First-principles data

When AgCu$_{5}$Ni$_{2}$ (C2/m) (+3% uniaxial strain parallel to [001]) is calculated with PBEsol, the volume per atom is 11.9 A^3/atom.
Measurements on unstrained MgTe (P63mc) find a volume of 33.00 Å³/atom (diffraction). When MgTe (F-43m) (-1.5% uniaxial strain along [111]) is calculated with PBEsol, the volume per atom is 33.1 A^3/atom.
We ran r²SCAN on Al$_{4}$AsGaSb$_{4}$ (Imm2) (under an applied pressure of 3 GPa) and found that its volume per atom is 26.8 A^3/atom.
When C$_{7}$H$_{8}$O$_{2}$Te (P$\bar{1}$) (+0.75% uniaxial strain parallel to [010]) is calculated with r2SCAN+D3(BJ), the volume per atom is 10.6 A^3/atom.
We ran PBEsol on CGe$_{2}$Si$_{11}$ (Imm2) (+1.6% biaxial strain parallel to (100)) and found that its volume per atom is 19.1 A^3/atom.
We ran HISS on AgK$_{5}$O$_{2}$Te (P4/mmm) and found that its volume per atom is 29.8 A^3/atom.
When Ge$_{2}$NbSc$_{2}$Ti (P$\bar{4}$m2) (+3% biaxial strain parallel to (001)) is calculated with PBEsol, the volume per atom is 19.0 A^3/atom.
We ran PBEsol on ScBiFe2O6 (R3) (spins ferromagnetic) (remark: doubtful) and found that its volume per atom is 10.9 A^3/atom.